DFT results

Formula  Space group  System  lab value  Method  Result
Ba2NiPtO6  #156  -  -  PBEsol  unit-cell edge length a 5.607 Å; lattice parameter c 5.177 Å; ρ 7.358 g/cm^3; mean nearest-neighbour (NN) spacing 2.077 Å
NaIn2GaI4  #10  -  -  PBEsol  unit-cell edge length a 8.062 Å; lattice parameter b 4.646 Å; lattice parameter c 8.201 Å; ρ 4.748 g/cm^3; mean nearest-neighbour (NN) spacing 3.265 Å; β angle of the conventional unit cell 109.1 deg
Ge6Se5Te  #12  P = 4 GPa  -  r2SCAN  unit-cell edge length a 13.04 Å; lattice parameter b 3.942 Å; lattice parameter c 11.15 Å; ρ 6.140 g/cm^3; mean nearest-neighbour (NN) spacing 2.731 Å; shortest Ge nearest-neighbour distance 2.708 Å
MgZrAg  P4/nmm  -  -  r2SCAN  unit-cell edge length a 3.327 Å; lattice parameter c 11.05 Å; ρ 6.064 g/cm^3; mean nearest-neighbour (NN) spacing 2.891 Å
HfTa3Nb3C7  #160  P = 5 GPa  -  r2SCAN  unit-cell edge length a 3.163 Å; lattice parameter c 54.23 Å; ρ 11.50 g/cm^3; mean nearest-neighbour (NN) spacing 2.225 Å; shortest Ta nearest-neighbour distance 2.211 Å; longest Ta–X distance (X = first-shell neighbor) 2.236 Å
β-arsenic tritelluride  #166  -  a = 4.047, c = 29.492 Å (300 K, powder diffraction); As2Te3 (monoclinic, C2/m): density = 6.25 g/cm³  HSE06+D3  unit-cell edge length a 4.023 Å; lattice parameter c 29.34 Å; ρ 6.452 g/cm^3; mean nearest-neighbour (NN) spacing 2.834 Å; shortest Te nearest-neighbour distance 2.804 Å; longest Te–X distance (X = first-shell neighbor) 2.956 Å
Si5Ge3C2  #8  P = 3 GPa  -  r2SCAN  unit-cell edge length a 11.92 Å; lattice parameter b 3.536 Å; lattice parameter c 8.785 Å; ρ 3.953 g/cm^3; mean nearest-neighbour (NN) spacing 2.024 Å; shortest Si nearest-neighbour distance 1.900 Å
C4H12F4O2Se2Sn2  P-1  at 1.5 GPa  -  r2SCAN+D3(BJ)  unit-cell edge length a 5.467 Å; lattice parameter b 7.422 Å; lattice parameter c 7.626 Å; ρ 3.335 g/cm^3; mean nearest-neighbour (NN) spacing 1.408 Å; shortest O nearest-neighbour distance 1.715 Å
FeIrPt6  #139  (001) plane strained biaxially by +1%  -  PBEsol  unit-cell edge length a 3.899 Å; lattice parameter c 15.43 Å; ρ 20.09 g/cm^3; mean nearest-neighbour (NN) spacing 2.698 Å; shortest Ir nearest-neighbour distance 2.678 Å; longest Ir–X distance (X = first-shell neighbor) 2.757 Å
InGa6P7  #119  (110) plane strained biaxially by -1%  -  HSE06  unit-cell edge length a 3.897 Å; lattice parameter c 38.37 Å; ρ 4.275 g/cm^3; mean nearest-neighbour (NN) spacing 2.372 Å; shortest Ga nearest-neighbour distance 2.357 Å; longest Ga–X distance (X = first-shell neighbor) 2.365 Å
TiIrCu4  #216  -  -  r2SCAN  unit-cell edge length a 6.684 Å; ρ 11.00 g/cm^3; mean nearest-neighbour (NN) spacing 2.497 Å; shortest Cu nearest-neighbour distance 2.360 Å; longest Cu–X distance (X = first-shell neighbor) 2.366 Å
CuNbO3  #148  -  -  r2SCAN  unit-cell edge length a 5.259 Å; lattice parameter c 14.24 Å; ρ 5.972 g/cm^3; mean nearest-neighbour (NN) spacing 1.949 Å
W3MoO12  Pmm2  -  -  r2SCAN  unit-cell edge length a 5.311 Å; lattice parameter b 10.62 Å; lattice parameter c 3.979 Å; ρ 6.208 g/cm^3; mean nearest-neighbour (NN) spacing 1.820 Å; shortest W nearest-neighbour distance 1.754 Å
RbCd4P2As  #166  -  -  r2SCAN  unit-cell edge length a 4.409 Å; lattice parameter c 37.15 Å; ρ 5.353 g/cm^3; mean nearest-neighbour (NN) spacing 2.728 Å
Sr2FeAsO6  I4/m  spins alternating (110) planes  -  PBEsol  unit-cell edge length a 5.452 Å; lattice parameter c 7.664 Å; ρ 5.861 g/cm^3; mean nearest-neighbour (NN) spacing 2.030 Å
Li2InGaSe2Te2  P1  -  -  PBEsol  unit-cell edge length a 7.337 Å; lattice parameter b 7.344 Å; lattice parameter c 8.654 Å; ρ 4.626 g/cm^3; mean nearest-neighbour (NN) spacing 2.522 Å